Simulation summary

In the lab, unstrained CsAu (CsCl type, Pm-3m) shows a density of 7.065 g/cm³.
Task: estimate the DFT-PBEsol result for cesium auride (space group Pm-3m, No. 221) (-0.5% isotropic strain within the (001) plane).
Answer: ρ_calc 7.712 g/cc, average nearest-neighbor distance ⟨d_NN⟩ 3.587 Å, shortest bond length from Cs to its first coordination sphere 3.587 Å, longest Cs–neighbour distance in the first coordination sphere 3.587 Å and out-of-plane strain ε_⊥ for the (001) orientation 0.539 %

Measurements on In3Pt2 (P-3m1) find a = 4.53, c = 5.51 Å (D5_13).
Q: What does DFT-PBEsol give for In3Pt2 (space group P-3m1, No. 164)?
A: The ρ_calc is 12.31 g/cc, the average nearest-neighbor distance ⟨d_NN⟩ is 2.726 Å, the cell length a is 4.541 Å, the c-axis length is 5.546 Å and the average nearest-neighbor distance at the 11-coordinate Pt site is 2.893 Å.

Q: What does DFT-PBEsol give for Cd2MgS3 (space group I-4m2, No. 119)?
A: The ρ_calc is 3.981 g/cc, the average nearest-neighbor distance ⟨d_NN⟩ is 2.486 Å, the cell length a is 4.091 Å, the c-axis length is 17.21 Å and the average nearest-neighbor distance at the 4-coordinate Cd site is 2.524 Å.

When SnP (Fm-3m) is measured, the density is 5.86 g/cm³ (NaCl type, high-pressure phase quenched to ambient, powder X-ray diffraction) and a = 5.536 Å (NaCl type).
Task: estimate the DFT-PBEsol result for rock-salt SnP (space group Fm-3m).
Answer: ρ_calc 5.928 g/cc, average nearest-neighbor distance ⟨d_NN⟩ 2.757 Å, cell length a 5.515 Å and average nearest-neighbor distance at the 6-coordinate P site 2.757 Å

Q: What does DFT-PBEsol give for BiSnK (space group P6_3mc, No. 186)?
A: The ρ_calc is 5.380 g/cc, the average nearest-neighbor distance ⟨d_NN⟩ is 3.186 Å, the cell length a is 4.484 Å, the c-axis length is 13.00 Å and the average nearest-neighbor distance at the 3-coordinate Bi site is 2.979 Å.

Task: estimate the DFT-PBEsol result for ZnMgO2 (space group Cm, No. 8).
Answer: ρ_calc 4.262 g/cc, average nearest-neighbor distance ⟨d_NN⟩ 1.968 Å, cell length a 11.71 Å, b lattice parameter 3.270 Å, c-axis length 5.612 Å and angle between the a and c axes of the conventional cell 118.1 °

As measured, YTlSe2 (monoclinic) has a density of 6.34 g/cm³ (X-ray).
Q: What does DFT-r2SCAN give for YTlSe2 (space group I4/mcm, No. 140)?
A: The ρ_calc is 6.214 g/cc, the average nearest-neighbor distance ⟨d_NN⟩ is 2.943 Å, the cell length a is 8.039 Å, the c-axis length is 7.463 Å and the average nearest-neighbor distance at the 4-coordinate Y site is 2.758 Å.

In the lab, unstrained AgMg (beta', Pm-3m) shows a density of 6.013 g/cm³ (single crystal, 350 K).
Q: What does DFT-PBEsol give for CsCl-type AgMg (+1.5% isotropic strain within the (001) plane) (remark: doubtful: the k-mesh, or the interpolation on it, may be too coarse)?
A: The ρ_calc is 6.139 g/cc, the average nearest-neighbor distance ⟨d_NN⟩ is 2.854 Å, the shortest bond length from Mg to its first coordination sphere is 2.854 Å, the longest Mg–neighbour distance in the first coordination sphere is 2.854 Å and the out-of-plane strain ε_⊥ for the (001) orientation is -2.039 %.

Experimentally, unstrained Pt (Fm-3m) has a density of 21.4 g/cm³ (at STP).
Q: What does DFT-PBEsol give for platinum (+3% uniaxial deformation along [110])?
A: The ρ_calc is 21.44 g/cc, the average nearest-neighbor distance ⟨d_NN⟩ is 2.749 Å, the shortest bond length from Pt to its first coordination sphere is 2.749 Å, the longest Pt–neighbour distance in the first coordination sphere is 2.853 Å and the mean ε_trans is -1.224 %.

Experimentally, unstrained ZrZn2 (cubic, Fd-3m) has a density of 7.16 g/cm³.
Q: What does DFT-PBEsol give for C15 ZrZn2 (space group Fd-3m) (-3% uniaxial strain along [001])?
A: The ρ_calc is 7.741 g/cc, the average nearest-neighbor distance ⟨d_NN⟩ is 2.681 Å, the shortest bond length from Zn to its first coordination sphere is 2.547 Å, the longest Zn–neighbour distance in the first coordination sphere is 2.597 Å and the mean ε_trans is 0.926 %.

Task: estimate the DFT-PBEsol result for SnPbSe2 (space group P4/mmm).
Answer: ρ_calc 7.331 g/cc, average nearest-neighbor distance ⟨d_NN⟩ 3.014 Å, average distance from Pb to its 6 nearest neighbors 3.015 Å and average distance from Sn to its 6 nearest neighbors 3.015 Å

Q: What does DFT-PBEsol give for Al4ZnMgO8 (space group F-43m, No. 216)?
A: The ρ_calc is 4.067 g/cc, the average nearest-neighbor distance ⟨d_NN⟩ is 1.923 Å, the cell length a is 8.102 Å, the average distance from Mg to its 4 nearest neighbors is 1.944 Å and the average distance from Zn to its 4 nearest neighbors is 1.951 Å.

Task: estimate the DFT-PBEsol result for WV (space group Pm-3m, No. 221).
Answer: ρ_calc 13.74 g/cc, average nearest-neighbor distance ⟨d_NN⟩ 2.641 Å, average distance from V to its 8 nearest neighbors 2.641 Å and average distance from W to its 8 nearest neighbors 2.641 Å

Experimentally, unstrained ZnS (sphalerite, F-43m) has a density of 4 g/cm³ (298 K).
Q: What does DFT-PBEsol give for zincblende zinc sulphide (+3% isotropic strain within the (001) plane)?
A: The ρ_calc is 4.138 g/cc, the average nearest-neighbor distance ⟨d_NN⟩ is 2.335 Å, the shortest bond length from S to its first coordination sphere is 2.335 Å and the longest S–neighbour distance in the first coordination sphere is 2.335 Å.

When AlPd2Zr (Fm-3m) is measured, a = 6.394 Å (polycrystal, powder X-ray diffraction).
Q: What does DFT-PBEsol give for Heusler AlPd2Zr?
A: The ρ_calc is 8.445 g/cc, the average nearest-neighbor distance ⟨d_NN⟩ is 2.765 Å, the cell length a is 6.385 Å and the average nearest-neighbor distance at the 8-coordinate Zr site is 2.765 Å.

In the lab, Os2YSi2 (I4/mmm) shows a = 4.135 Å (diffraction).
Q: What does DFT-PBEsol give for Os2YSi2 (space group I4/mmm, No. 139)?
A: The ρ_calc is 10.64 g/cc, the average nearest-neighbor distance ⟨d_NN⟩ is 2.536 Å, the cell length a is 4.123 Å, the c-axis length is 9.650 Å and the average nearest-neighbor distance at the 4-coordinate Os site is 2.379 Å.

Measurements on unstrained ZnSe (F-43m) find a density of 5.27 g/cm³ (300 K).
Task: estimate the DFT-PBEsol result for zinc-blende ZnSe (space group F-43m) (-2.4% biaxial strain in the (001) plane).
Answer: ρ_calc 5.484 g/cc, average nearest-neighbor distance ⟨d_NN⟩ 2.423 Å, shortest bond length from Zn to its first coordination sphere 2.423 Å, longest Zn–neighbour distance in the first coordination sphere 2.423 Å and out-of-plane strain ε_⊥ for the (001) orientation 2.847 %

Q: What does DFT-r2SCAN give for Na2HgSe2 (space group I4/mmm)?
A: The ρ_calc is 4.568 g/cc, the average nearest-neighbor distance ⟨d_NN⟩ is 2.667 Å, the cell length a is 4.238 Å, the c-axis length is 16.37 Å and the average Se-site bond length (first coordination sphere) is 2.438 Å.

In the lab, Mg (P63/mmc) shows a density of 1.74 g/cm³ (cast).
Task: estimate the DFT-PBEsol result for hcp Mg (space group P63/mmc).
Answer: ρ_calc 1.795 g/cc, average nearest-neighbor distance ⟨d_NN⟩ 3.167 Å and average distance from Mg to its 12 nearest neighbors 3.168 Å

Task: estimate the DFT-PBEsol result for TiWGe4 (space group P4/mmm).
Answer: ρ_calc 9.514 g/cc, average nearest-neighbor distance ⟨d_NN⟩ 2.707 Å, cell length a 3.299 Å, c-axis length 8.373 Å and average nearest-neighbor distance at the 10-coordinate Ti site 2.735 Å

Q: What does DFT-PBEsol give for TiWN (space group P4/nmm)?
A: The ρ_calc is 11.62 g/cc, the average nearest-neighbor distance ⟨d_NN⟩ is 2.130 Å, the cell length a is 3.019 Å, the c-axis length is 7.706 Å and the average Ti-site bond length (first coordination sphere) is 2.115 Å.

In the lab, MgO (periclase, Fm-3m) shows a density of 3.58 g/cm³ (298 K).
Task: estimate the DFT-PBEsol result for wurtzite magnesia (space group P6_3mc, No. 186).
Answer: ρ_calc 2.829 g/cc, average nearest-neighbor distance ⟨d_NN⟩ 1.974 Å and average distance from Mg to its 4 nearest neighbors 1.979 Å

Experiment gives CsCl (CsCl structure, Pm-3m) a density of 3.988 g/cm³ (298 K, X-ray density, X-ray diffraction).
Q: What does DFT-PBEsol give for cesium chloride (space group F-43m, No. 216)?
A: The ρ_calc is 2.486 g/cc, the average nearest-neighbor distance ⟨d_NN⟩ is 3.318 Å, the cell length a is 7.662 Å and the minimum Cs–neighbor distance d_min is 3.318 Å.

Experimentally, Ag (Fm-3m) has a density of 10.5 g/cm³ (bulk) and a = 4.09 Å (fcc, in calcined multiphase oxide composite powder, XRD Rietveld refinement).
Task: estimate the DFT-PBEsol result for elemental silver.
Answer: ρ_calc 10.73 g/cc, average nearest-neighbor distance ⟨d_NN⟩ 2.868 Å, cell length a 4.056 Å and average nearest-neighbor distance at the 12-coordinate Ag site 2.868 Å

Task: estimate the DFT-PBEsol result for Cd4TeSe3 (space group P-43m, No. 215).
Answer: ρ_calc 5.694 g/cc, average nearest-neighbor distance ⟨d_NN⟩ 2.667 Å, cell length a 6.192 Å, average distance from Te to its 4 nearest neighbors 2.773 Å and average distance from Se to its 4 nearest neighbors 2.652 Å

In the lab, unstrained In2Au (Fm-3m) shows a density of 10.3 g/cm³.
Task: estimate the DFT-PBEsol result for In2Au (space group Fm-3m, No. 225) (-0.8% isotropic strain within the (001) plane).
Answer: ρ_calc 10.15 g/cc, average nearest-neighbor distance ⟨d_NN⟩ 2.830 Å, shortest bond length from Au to its first coordination sphere 2.830 Å, longest Au–neighbour distance in the first coordination sphere 2.830 Å and out-of-plane strain ε_⊥ for the (001) orientation 1.186 %

Q: What does DFT-PBEsol give for BeCd2Se3 (space group I-4m2, No. 119)?
A: The ρ_calc is 5.423 g/cc, the average nearest-neighbor distance ⟨d_NN⟩ is 2.455 Å, the cell length a is 4.012 Å, the c-axis length is 17.91 Å and the average nearest-neighbor distance at the 4-coordinate Be site is 2.303 Å.

As measured, Ga2Au (Fm-3m) has a = 6.063 Å (fluorite).
Task: estimate the DFT-PBEsol result for fluorite-type Ga2Au.
Answer: ρ_calc 9.935 g/cc, average nearest-neighbor distance ⟨d_NN⟩ 2.633 Å, cell length a 6.081 Å and average nearest-neighbor distance at the 4-coordinate Ga site 2.633 Å

Measurements on Zr (P63/mmc) find a density of 6.506 g/cm³ (at STP) and a = 3.232, c = 5.147 Å.
Q: What does DFT-PBEsol give for hexagonal close-packed zirconium?
A: The ρ_calc is 6.743 g/cc, the average nearest-neighbor distance ⟨d_NN⟩ is 3.153 Å, the cell length a is 3.182 Å, the c-axis length is 5.125 Å and the average nearest-neighbor distance at the 12-coordinate Zr site is 3.167 Å.

Task: estimate the DFT-PBEsol result for VWN2 (space group P-6m2, No. 187).
Answer: ρ_calc 11.74 g/cc, average nearest-neighbor distance ⟨d_NN⟩ 2.106 Å, cell length a 2.805 Å, c-axis length 5.456 Å and average nearest-neighbor distance at the 6-coordinate W site 2.141 Å

Q: What does DFT-PBEsol give for TaTiN2 (space group P-6m2, No. 187)?
A: The ρ_calc is 10.77 g/cc, the average nearest-neighbor distance ⟨d_NN⟩ is 2.146 Å, the cell length a is 2.935 Å, the c-axis length is 5.306 Å and the average nearest-neighbor distance at the 6-coordinate Ti site is 2.141 Å.

In the lab, ZnSnAs2 (I-42d) shows a density of 5.53 g/cm³ (chalcopyrite, pycnometric) and a = 5.85, c = 11.7 Å.
Q: What does DFT-PBEsol give for chalcopyrite zinc tin arsenide?
A: The ρ_calc is 5.525 g/cc, the average nearest-neighbor distance ⟨d_NN⟩ is 2.495 Å, the cell length a is 5.846 Å, the c-axis length is 11.75 Å and the average nearest-neighbor distance at the 4-coordinate Sn site is 2.625 Å.